Calculated properties

NiSi2 (space group Fm-3m), -1% uniaxial strain along [110]
functional: DFT (PBEsol)
volume: 13.0 Å3/atom
measured: unstrained NiSi2 (Fm-3m): volume = 13.17 Å³/atom (diffraction)

RhPtAl2 (space group P4/mmm)
functional: DFT (PBEsol)
volume: 13.7 Å3/atom

YSc2Al3N6 (space group Cm)
functional: DFT (PBEsol)
volume: 10.5 Å3/atom

CaAs2O6 (space group P-31m)
functional: PET-OMat-S (machine-learned potential)
volume: 12.0 Å3/atom

rhombohedral Al4C3
functional: MACE-MPA-0 (machine-learned potential)
volume: 11.6 Å3/atom
measured: volume = 11.42 Å³/atom (diffraction)

Li2W2O7 (space group P-1)
functional: DFT (r2SCAN)
volume: 12.4 Å3/atom
measured: volume = 12.26 Å³/atom (diffraction)

RuNiAg2 (space group P4/mmm)
functional: RPBE
volume: 15.6 Å3/atom

SbFeO3 (space group R3m)
functional: DFT (LDA)
volume: 11.2 Å3/atom